Computed values

We ran DFT-HSE06 on orthorhombic Zr4CN2O (No. 65) and found that its bulk modulus is 241 GPa.
When YSc2GaC (P4/mmm) is calculated with DFT-HSE06, the bulk modulus is 100 GPa.
When trigonal HgBiAs (No. 156) is calculated with PET-OMat-S (machine-learned potential) (remark: doubtful: it relaxed to a cell whose proportions differ from the given one's by over 8%), the bulk modulus is 27 GPa.
When rhombohedral BeHgZn2S4 (No. 160) is calculated with DFT-PBEsol, the bulk modulus is 75 GPa.
We ran DFT-PBEsol on K3Rb2AuO2Te (P-4m2) and found that its bulk modulus is 23 GPa.
When KH (Fm-3m) is calculated with CHGNet 0.3.0 (machine-learned potential), the bulk modulus is 25 GPa. Experimentally, KH (Fm-3m) has a bulk modulus of 15.6 GPa (powder, high-pressure X-ray diffraction).
We ran DFT-PBEsol on La4CuO7 (C2/m) and found that its bulk modulus is 129 GPa.
When tetragonal CaMg2CdTe4 (No. 139) is calculated with DFT-r2SCAN, the bulk modulus is 48 GPa.